- TiPb2GeO6 (P4mm): hybrid DFT (HSE06) volume 13 Å³/atom
- Au2YO4 (I4_1/a): DFT (r2SCAN) volume 13 Å³/atom
- ScCm7Mo6O30 (R-3): r²SCAN+U volume 13 Å³/atom
- Mg2CaP2 (P6_3/mmc): DFT (r2SCAN) volume 22 Å³/atom
- Ag2Ge2Sb2Se5S (Pc): DFT (r2SCAN) volume 25 Å³/atom
- IrOsBaP2 (I-4m2): DFT (r2SCAN) volume 20 Å³/atom
- AcAl2N3 (Cmc21): DFT (r2SCAN) volume 14 Å³/atom
- Ca2AuP (P21/m): hybrid DFT (HSE06) volume 24 Å³/atom
- Zr3SeS5 (Pmn21): r²SCAN+rVV10 volume 23 Å³/atom
- Sc5As4Se (I4/m): r²SCAN+rVV10 volume 20 Å³/atom
- V7SbO20 (P1): r²SCAN+rVV10 volume 10 Å³/atom
- GaLaGeO5 (P-1): DFT (r2SCAN) volume 12 Å³/atom
- CdGe6Si2S (R3m): DFT (r2SCAN) volume 23 Å³/atom
- HfOS (P2_13): DFT (r2SCAN) volume 15 Å³/atom
- TiCuO3 (Imm2): r²SCAN+U volume 10 Å³/atom
- C10H8B2F2 (P-1): r²SCAN+D4 volume 10 Å³/atom
- ZnBeS2 (R3m): r²SCAN+rVV10 volume 17 Å³/atom
- Mo3W2Mg3N10 (Cmcm): DFT (r2SCAN) volume 11 Å³/atom
- HfAsTe (Immm): DFT (r2SCAN) volume 22 Å³/atom
- La2O2Te3I2 (P-3m1): r²SCAN+rVV10 volume 30 Å³/atom
- Mo9In2Ag2Se11 (C2/c): hybrid DFT (HSE06) volume 22 Å³/atom
- FeAsO4 (P2/c): r²SCAN+U volume 10 Å³/atom [experimental value: FeAsO4 (P21/c): volume = 12.36 Å³/atom (diffraction)]
- Tc5Mo3Zr4 (P-6m2): DFT (r2SCAN) volume 18 Å³/atom
- MgLa2O4 (Pbcm): DFT (r2SCAN) volume 14 Å³/atom